{"formula": "TiO2", "sg": "P3121", "xc": "rigid-ion Morse (force field)", "volume per atom [A^3/atom]": 19, "lab value": "TiO2 (P42/mnm): volume 10.40 Å³/atom (diffraction)"}
{"formula": "ottemannite tin sesquisulfide", "sg": "Pnma", "xc": "rev-vdW-DF2", "volume per atom [A^3/atom]": 24, "lab value": "volume 23.34 Å³/atom (diffraction)"}
{"formula": "LiNbO2 (lithium niobite)", "sg": "P6_3/mmc", "case": "-0.5% (0001) biaxial strain", "xc": "WC", "volume per atom [A^3/atom]": 9, "lab value": "unstrained LiNbO2 (P63/mmc): volume 9.66 Å³/atom (diffraction)"}
{"formula": "trigonal Te", "sg": "P3121", "xc": "PBEsol+D3(BJ)", "volume per atom [A^3/atom]": 30, "lab value": "volume 33.94 Å³/atom (diffraction)"}
{"formula": "VTiTaC3", "sg": "I4mm", "case": "-0.8% (001) biaxial strain", "xc": "GGA-PBEsol", "volume per atom [A^3/atom]": 10}
{"formula": "CuPt-ordered Ga2PAs", "xc": "GGA-PBE", "volume per atom [A^3/atom]": 23}
{"formula": "MgCdSn2O4", "sg": "Pm", "xc": "PBE+D3(BJ)", "volume per atom [A^3/atom]": 17}
{"formula": "InB4N5", "sg": "R3m", "xc": "GGA-PBEsol", "volume per atom [A^3/atom]": 8}
{"formula": "In3SbPAs", "sg": "P3m1", "xc": "PET-OMAD-S+D3(BJ) (machine-learned potential)", "volume per atom [A^3/atom]": 28}
{"formula": "CoNi4Pd5", "sg": "P-6m2", "xc": "EAM (force field)", "volume per atom [A^3/atom]": 13}
{"formula": "TiSi3O8", "sg": "Cmmm", "xc": "PET-MAD-S 1.6 (machine-learned potential)", "volume per atom [A^3/atom]": 8}
{"formula": "Ga4AlPAs4", "sg": "R3m", "case": "-2% (0001) biaxial strain", "xc": "SevenNet-0+D3(BJ) (machine-learned potential)", "volume per atom [A^3/atom]": 22}
{"formula": "Al4Se3S", "sg": "P3m1", "xc": "r2SCAN+D3(BJ)", "volume per atom [A^3/atom]": 24}
{"formula": "TaBiAs2O10", "sg": "Pm", "xc": "MACE-MPA-0 (machine-learned potential)", "volume per atom [A^3/atom]": 14}
{"formula": "Cu2NiSn", "sg": "Amm2", "xc": "GGA-PBEsol", "volume per atom [A^3/atom]": 13, "lab value": "Cu2NiSn (Fm-3m): volume 13.26 Å³/atom (diffraction)"}
{"formula": "Zn2SnGeN4", "sg": "Pc", "case": "at 2.5 GPa", "xc": "GGA-PBE", "volume per atom [A^3/atom]": 13}
{"formula": "Zr2N2O", "sg": "I4/mmm", "xc": "SevenNet-l3i5 (machine-learned potential)", "volume per atom [A^3/atom]": 18}
{"formula": "Co4InAl", "sg": "P-6m2", "xc": "LDA", "volume per atom [A^3/atom]": 12}
{"formula": "ZrSi2 (zirconium disilicide)", "sg": "Cmcm", "case": "-1% (001) biaxial strain", "xc": "SevenNet-l3i5 (machine-learned potential)", "volume per atom [A^3/atom]": 17, "lab value": "unstrained ZrSi2 (Cmcm): volume 16.71 Å³/atom (diffraction)"}
{"formula": "WMo2S6", "sg": "Cm", "case": "under uniaxial strain of -1.5% in the [010] direction", "xc": "MACE-MPA-0+D3(BJ) (machine-learned potential)", "volume per atom [A^3/atom]": 17}
{"formula": "Tl6NbAsSe8", "sg": "P-43m", "case": "-3% (001) biaxial strain", "xc": "GGA-PBE", "volume per atom [A^3/atom]": 31}
{"formula": "GaAl2P2As", "sg": "P3m1", "xc": "MACE-MPA-0 (machine-learned potential)", "volume per atom [A^3/atom]": 22}
{"formula": "HfVO4", "sg": "Pmc21", "case": "+0.5% uniaxial strain along [001]", "xc": "MACE-MPA-0 (machine-learned potential)", "volume per atom [A^3/atom]": 19}
{"formula": "MgZn3S4", "sg": "P3m1", "xc": "PET-OMat-S (machine-learned potential)", "volume per atom [A^3/atom]": 21}
{"formula": "La4Ni3O10", "sg": "I4/mmm", "xc": "GGA-PBEsol", "volume per atom [A^3/atom]": 12, "lab value": "La4Ni3O10 (Cmce): volume 12.16 Å³/atom (diffraction)"}
{"formula": "CoSe (cobalt(II) selenide)", "sg": "P6_3/mmc", "xc": "GGA-PBEsol", "volume per atom [A^3/atom]": 14, "lab value": "volume 15.12 Å³/atom (diffraction)"}
{"formula": "Zn2SSe", "sg": "P-4m2", "case": "+1.5% biaxial strain in the (110) plane", "xc": "Stillinger-Weber (force field)", "volume per atom [A^3/atom]": 22}
{"formula": "theta-dinickel silicide", "sg": "P6_3/mmc", "xc": "GGA-PBEsol", "volume per atom [A^3/atom]": 11, "lab value": "volume 10.22 Å³/atom (diffraction)"}
{"formula": "CdZn3O4", "sg": "P3m1", "case": "+4.5% uniaxial strain along [0001]", "xc": "PET-OMAD-S+D3(BJ) (machine-learned potential)", "volume per atom [A^3/atom]": 13}
{"formula": "Cd3Zn3S5Se", "sg": "Cm", "xc": "Stillinger-Weber (force field)", "volume per atom [A^3/atom]": 23}
{"formula": "HfRu3", "sg": "Pm-3m", "xc": "SCAN", "volume per atom [A^3/atom]": 15}
{"formula": "VSn2S6", "sg": "P-3m1", "case": "at 3 GPa", "xc": "rev-vdW-DF2", "volume per atom [A^3/atom]": 20}